Calculated properties

crystal  symmetry  system  theory  remark  result  observed
ZrTa3Nb4N8  P3m1  +1% biaxial strain in the (0001) plane  DFT (PBE)  -  calculated band gap 0.00 eV  -
chalcopyrite magnesium silicon arsenide  -  -  DFT (PBEsol)  -  electron effective mass 0.34 electron masses  -
WC-type molybdenum phosphide  -  ε_[0001] = -0.8%, uniaxial  DFT-LDA  without LO-TO splitting  highest zone-center phonon 419 cm⁻¹  unstrained MoP (P-6m2): highest zone-centre phonon = 409 cm⁻¹ (single crystal, Raman at room temperature)
La2ScAl3O9  Cmmm  at 3 gigapascals  DFT (PBEsol)  -  lattice constant a 5.247 Å; lattice constant b 15.68 Å; lattice constant c 3.705 Å; density 5.970 g/cm³; mean distance to the nearest neighbour 1.988 Å; mean distance from the Sc site to its 12 nearest neighbours 2.575 Å  -
Ti2Te3  P-31c  ε_[0001] = +0.8%, uniaxial  r2SCAN meta-GGA  -  density of states within about 0.4 eV of the Fermi level 0.744 states/eV per atom; energy relative to the unstrained cell 0.279 meV/atom; uniaxial stress, positive in tension 0.566 GPa  -
ZrSeTe  -  sheet  PET-MAD-S 1.6 (machine-learned potential)  -  formation energy -1.16 eV per atom  -
ordered Ge0.125Si0.875  P-43m  -  DFT (PBEsol)  -  lowest optical phonon at the zone centre (negative if imaginary) 106.7 cm⁻¹  -
Tl4Ga4SSe7  P3m1  -  DFT-LDA  -  calculated band gap 0.00 eV  -
Sr2CaGa3Sn3H3  R3  -  PET-OMat-S+D3(BJ) (machine-learned potential)  -  lowest optical phonon at the zone centre (negative if imaginary) 72.79 cm⁻¹  -
H2O  P42nm  -  HSE06@PBE  -  calculated smallest direct gap 7.336 eV  H2O (ice, P63/mmc): optical gap = 7.4 eV (ultraviolet absorption edge)
ordered W0.5Mo0.5O2  Cmmm  ε_[010] = -1.5%, uniaxial  DFT (PBE)  without LO-TO splitting  highest zone-center phonon 706 cm⁻¹  -
thallium hexachlorostannate  Fm-3m  -3.6% (001) biaxial strain  GW (G0W0@PBE)  -  calculated band gap 4.13 eV  -